spinel CdCr₂Se₄ by DFT (LDA) → ΔH_f -0.42 eV/atom
KSi₂P₃ in C2/c by AM05 → ΔH_f -0.36 eV/atom
CrC₆O₆ in Pnma by PET-OMATPES (a learned potential that was trained on r²SCAN), at its own relaxed structure and not DFT's → ΔH_f -0.72 eV/atom
Th₂Se₅ in Pbcn by DFT (r2SCAN) → ΔH_f -1.78 eV/atom
CsSmGeSe₄ in P2₁2₁2₁ by DFT (r2SCAN) → ΔH_f -1.37 eV/atom
beta-Ga2Se3 in Cc by r²SCAN+D4 → ΔH_f -0.70 eV/atom [experiment: Ga2Se3 (phase not stated): formation enthalpy = -405.85 kJ/mol (298 K)]
AsSeI in P2₁/c by optB86b-vdW (remark: it relaxed far from the starting structure) → ΔH_f -0.17 eV/atom
BeI₂ in I4₁/acd by r²SCAN+rVV10 → ΔH_f -0.65 eV/atom [experiment: BeI2 (phase not stated): formation enthalpy = -192.5 kJ/mol, or -0.665 eV/atom (298.15 K)]
Cd₂SnO₄ in Pbam by r²SCAN+rVV10 → ΔH_f -1.62 eV/atom
CdMoTeO₆ in P4̄2₁m by r²SCAN+rVV10 → ΔH_f -1.68 eV/atom
orthorhombic SmAlO₃ by DFT (PBE) → ΔH_f -3.25 eV/atom [experiment: formation enthalpy = -1790 kJ/mol (perovskite, 298 K)]
D022 NbAl₃ in I4/mmm by rVV10 → ΔH_f -0.42 eV/atom
BeAl2O4 in Pnma by DFT (r2SCAN) → ΔH_f -3.22 eV/atom [experiment: formation enthalpy = -2301 kJ/mol (298 K, Kubaschewski's thermochemical tables)]
NbF₅ in C2/m by r²SCAN+D4 → ΔH_f -3.36 eV/atom [experiment: formation enthalpy = -1814 kJ/mol, or -3.133 eV/atom (MoF5 type)]
Heusler Ni₂NbGa by revPBE+D3 → ΔH_f -0.39 eV/atom
delafossite CuInO₂ in R3̄m by revPBE → ΔH_f -1.01 eV/atom
PbSiO₃ in P2/c by BEEF-vdW, with its ensemble's spread → ΔH_f -2.20 eV/atom [experiment: formation enthalpy = -273.83 kcal/mol (alamosite)]
Cs₂KMnF₆ in Fm3̄m by PBE0 → ΔH_f -2.91 eV/atom
GaCl₃ in C2/m by revTPSS → ΔH_f -1.13 eV/atom [experiment: formation enthalpy = -1.36 eV/atom (298 K, thermochemical tables)]
NaCl-type NaH by AM05 → ΔH_f -0.16 eV/atom [experiment: formation enthalpy = -13.7 kcal/mol (rock-salt, 298 K)]
TaMn₂ in P6₃/mmc by DFT (LDA) → ΔH_f -0.22 eV/atom [experiment: formation enthalpy = -43.51 kJ/mol (C14 Laves, MgZn2-type, high-temperature direct synthesis calorimetry)]
pyrite-type OsTe₂ by vdW-DF2 → ΔH_f 0.07 eV/atom
KZn4(BO3)3 in P2/c by BEEF-vdW → ΔH_f -1.97 eV/atom
wulfenite (PbMoO₄) by MS2 → ΔH_f -1.80 eV/atom [experiment: formation enthalpy = -1051.9 kJ/mol (wulfenite, 298.15 K)]
CaZn₂P₂ in P3̄m1 by revPBE → ΔH_f -0.70 eV/atom
LiGdF4 in I41/a by r²SCAN+D3 → ΔH_f -4.02 eV/atom
YGa in Cmcm by r²SCAN+D3 → ΔH_f -0.78 eV/atom [experiment: formation enthalpy = -140 kJ/mol (powder, high-temperature direct synthesis calorimetry)]
PdPb2 in I4/mcm by vdW-DF-cx → ΔH_f -0.20 eV/atom
B2 MgAg in Pm3̄m by revPBE → ΔH_f -0.24 eV/atom [experiment: formation enthalpy = -37.6 kJ/mol (B2)]
rock-salt EuTe in Fm-3m by r²SCAN0 → ΔH_f -2.12 eV/atom [experiment: formation enthalpy = -389.9 kJ/mol (rock-salt, 298 K)]
cubic Hf3N4 in I-43d by HSEsol → ΔH_f -1.80 eV/atom
PdSe in P4₂/mbc by r²SCAN+D3 → ΔH_f -0.38 eV/atom